At the r2SCAN level, TlRbH₂ in #123 (remark: without LO-TO splitting) shows a highest optical phonon frequency at Γ of 736 cm⁻¹.
According to PET-OMat-S (machine-learned potential), Mn3Co2PtGe6 in Cmmm has a bulk modulus of 146 GPa.
At the rev-vdW-DF2 level, Zn4SnSe4Te in R3m shows an atomic volume of 25.9 A^3/atom.
According to PBEsol, CrNbS2O10 in P4 (+1% uniaxial strain along [100]) has a largest atomic spin magnetic moment of 2.455 μ_B, a ΔE vs. the undeformed cell of 0.539 meV per atom and a uniaxial stress σ (positive in tension) of 2.245 GPa.
According to LDA, matlockite (PbFCl) in P4/nmm (+1.5% biaxial strain in the (001) plane) has a direction-averaged hole mass mh (harmonic mean) of 1.565 m_e.
At the r2SCAN level, FeCl₃ in #193 shows a net spin moment of 1.21 μB per atom.
In the lab, RbH (Fm-3m) shows a bulk modulus of 10 GPa (powder, high-pressure X-ray diffraction). At the MACE-MPA-0 (machine-learned potential) level, rock salt RbH shows a bulk modulus of 17 GPa.
According to PET-MAD-S 1.6 (machine-learned potential), SnGe₂N₄ in #160 (ε_biax = +2.4% in the (0001) plane) has a ΔE vs. the undeformed cell of 18.47 meV per atom and a mean in-plane normal stress in the tension-positive convention of 10.73 GPa.
According to PET-OMAD-S (machine-learned potential), WMoSi2C4 in P3m1 has an E_form of 0.19 eV per atom.
At the PBEsol level, MgPb2Se2Te in Imm2 (+1.5% biaxial strain in the (010) plane) shows an a-axis length of 4.275 Å, a b-axis length of 6.148 Å, a c of 12.99 Å, a crystal density of 7.045 g/cm³, a mean nearest-neighbour distance of 2.924 Å and a minimum distance from Pb to its nearest neighbors of 2.997 Å.
According to PBEsol, CdHgAsCl in #160 (external pressure of 1 GPa) has an atomic volume of 28.4 A^3/atom.
At the PBE level, Ge5Si3 in P3m1 (remark: without LO-TO splitting) shows a highest optical phonon frequency at Γ of 391 cm⁻¹.
According to r2SCAN, Ni₆GaSi in #123 (ε_[110] = +2%, uniaxial) has a density of states within about 0.2 eV of the Fermi energy of 0.891 states/eV per atom.
Experiment gives unstrained C (diamond, Fd-3m) a highest zone-centre phonon of 1332.3 cm⁻¹ (triply degenerate, only first-order mode, Raman). At the PBEsol level, C in Fd-3m (+1% biaxial strain in the (111) plane, other dimensions held) (remark: without LO-TO splitting) shows a highest optical phonon frequency at Γ of 1298 cm⁻¹.
At the rigid-ion Morse (force field) level, Sn₂SiGeO₈ in #65 shows an atomic volume of 10.4 A^3/atom.
At the PBE level, NaLaTi₂O₆ in #123 shows an atomic volume of 11.9 A^3/atom.
At the LDA level, InBN₂ in #156 (remark: doubtful: it includes the strain energy of another functional's geometry) shows an E_form of 0.25 eV per atom.
In experiments on BeTe (zinc blende, F-43m), the electronic permittivity is 7 (298 K, infrared reflection). At the PBEsol level, wurtzite BeTe in #186 shows a lowest optical-branch frequency at the BZ center (negative for an imaginary mode) of 65.82 cm⁻¹ and a mean electronic dielectric constant ε∞ of 7.490.
As measured, IrO2 (P42/mnm) has a volume of 10.68 Å³/atom (diffraction). At the optB88-vdW level, rutile IrO₂ shows an atomic volume of 10.8 A^3/atom.
According to PBEsol, CdZn₄Se₅ in #160 has a direction-averaged hole mass mh (harmonic mean) of 0.274 m_e.
According to PBEsol, CoPdNi in #156 has a density of states within about 0.2 eV of the Fermi energy of 1.271 states/eV per atom, an average Fermi velocity of 2.906 10⁵ m/s, a spin polarization near the Fermi level of -73.12 % and a largest atomic spin magnetic moment of 1.840 μ_B.
At the SevenNet-l3i5 (machine-learned potential) level, TaW₄C₅ in #187 (ε_biax = +4.5% in the (0001) plane) shows a ΔE vs. the undeformed cell of 86.68 meV per atom and a mean in-plane normal stress in the tension-positive convention of 25.89 GPa.
At the PBEsol level, ZrTiSi2 in Pmc21 (+2.4% biaxial strain in the (001) plane, other dimensions held) shows a mean nearest-neighbour distance of 2.575 Å, a minimum distance from Si to its nearest neighbors of 2.469 Å and a maximum first-shell Si–neighbour separation r_max of 2.884 Å.
According to LDA, WSiO₄ in #216 has a density of states within about 0.2 eV of the Fermi energy of 0.805 states/eV per atom.
According to PBE+D3, InGa₇Se₄S₄ in #8 has an E_form of -0.67 eV per atom.
At the PBE level, Mg3Cd3Zn2S8 in C2/m (at 4.5 GPa) shows a direction-averaged hole mass mh (harmonic mean) of 0.528 m_e.
According to PBE, IrPt₃Ni₄Si₈ in #6 (ε_[100] = -0.8%, uniaxial) has a density of states within about 0.4 eV of the Fermi energy of 0.270 states/eV per atom.
According to PW91, Y₃CdAlS₇ in #173 (ε_biax = +1.5% in the (0001) plane) (remark: doubtful: it includes the strain energy of another functional's geometry) has a ΔE vs. the undeformed cell of -2.763 meV per atom.
At the PBEsol level, W₂MoN₃ in #146 (ε_biax = -0.8% in the (0001) plane) shows an out-of-plane strain normal to (0001) of 0.615 %.
According to PBE+D3(BJ), Al₂NP in #187 (remark: without LO-TO splitting) has a highest optical phonon frequency at Γ of 715 cm⁻¹.
According to HSE06@PBE, In2B3N5 in Fmm2 (at 0.5 GPa) has a calculated bandgap energy of 2.96 eV.
Experiment gives ZnP2O6 (Cc) a = 7.635, b = 7.608, c = 16.335 Å (single crystal, 293 K, single-crystal X-ray diffraction, on the paper's own axes). Experiment gives ZnP2O6 (amorphous) a density of 2.88 g/cm³ (melt-quenched glass). According to PBEsol, β-ZnP₂O₆ has an a-axis length of 7.680 Å, a b-axis length of 7.664 Å, a c of 16.45 Å, a crystal density of 3.066 g/cm³, a mean nearest-neighbour distance of 1.563 Å and a β angle of the conventional unit cell of 92.04 degrees.